Crystal, Space group, Method, Result, experiment
PdNi3, "Cmmm, orthorhombic", EAM (force field), shear modulus (Hill average) 62.02 GPa; Young's modulus (Hill average) 164.3 GPa; Poisson's ratio (Hill average) 0.325; longitudinal speed of sound in a polycrystal 4.958 km/s; transverse speed of sound in a polycrystal 2.525 km/s; elastic Debye temperature 367.4 K, -
ordered In0.5Ga0.5AlS3, "Cm, monoclinic", MACE-MPA-0 (machine-learned potential), shear modulus (Hill average) 17.56 GPa; Young's modulus (Hill average) 43.31 GPa; Poisson's ratio (Hill average) 0.233; longitudinal speed of sound in a polycrystal 4.218 km/s; transverse speed of sound in a polycrystal 2.488 km/s; elastic Debye temperature 279.9 K, -
Ta4Nb3C7, R3m, PET-OMat-S (machine-learned potential), shear modulus (Hill average) 170.1 GPa; Young's modulus (Hill average) 429.7 GPa; elastic constant C11 516.8 GPa; elastic constant C12 176.4 GPa; elastic constant C13 212.4 GPa; elastic constant C33 480.8 GPa, -
ordered Si0.75Ge0.25O2, "Cmmm, orthorhombic", rigid-ion Morse (force field), shear modulus (Hill average) 149.5 GPa; Young's modulus (Hill average) 383.7 GPa; Poisson's ratio (Hill average) 0.284; longitudinal speed of sound in a polycrystal 10.40 km/s; transverse speed of sound in a polycrystal 5.715 km/s; elastic Debye temperature 925.2 K, -
Mn3Co6Al2Sb, "P-3m1, trigonal", PET-OMat-S (machine-learned potential), shear modulus (Hill average) 100.0 GPa; Young's modulus (Hill average) 255.2 GPa; elastic constant C11 344.6 GPa; elastic constant C12 120.3 GPa; elastic constant C13 104.7 GPa; elastic constant C33 357.5 GPa, -
W6CoCu, "Pm-3, cubic", EAM (force field), shear modulus (Hill average) 117.0 GPa; Young's modulus (Hill average) 305.4 GPa; elastic constant C11 506.7 GPa; elastic constant C12 138.5 GPa; elastic constant C44 85.68 GPa; Poisson's ratio (Hill average) 0.305, -
α-GeTe, R3m, GGA-PBE, shear modulus (Hill average) 23.62 GPa; Young's modulus (Hill average) 56.90 GPa; elastic constant C11 86.65 GPa; elastic constant C12 17.48 GPa; elastic constant C13 17.53 GPa, "shear modulus = 23.4 GPa (ultrasonic pulse-echo time of flight), Young's modulus = 58.5 GPa (rhombohedral, ceramic, 300 K, derived from ultrasonic sound velocities)"
Hf2ZrMoO8, Pmm2, PET-OMat-S (machine-learned potential), shear modulus (Hill average) 88.68 GPa; Young's modulus (Hill average) 227.5 GPa; Poisson's ratio (Hill average) 0.283; longitudinal speed of sound in a polycrystal 5.897 km/s; transverse speed of sound in a polycrystal 3.245 km/s; elastic Debye temperature 483.5 K, -